Simulation summary

crystal & symmetry & system & method & result & experiment \\
\hline
Pb3C2Ge & P3m1 & - & PET-OMat-S (machine-learned potential) & cell volume per atom 23.5 Å³ per atom & - \\
SnSSe & C2/m & -2% uniaxial strain along [010] & PBE+D3(BJ) & cell volume per atom 23.9 Å³ per atom & - \\
A-type scandium sesquioxide & - & - & SevenNet-l3i5+D3(BJ) (machine-learned potential) & cell volume per atom 11.1 Å³ per atom & Sc2O3 (Ia-3): volume 11.89 Å³/atom (296 K, diffraction) \\
Fe4Ni & Fmmm & -1% biaxial strain in the (001) plane & DFT (PBEsol) & longest Fe bond length in the first coordination shell 2.428 angstrom; lattice strain Δd/d0 of the (001) planes 0.772 % & - \\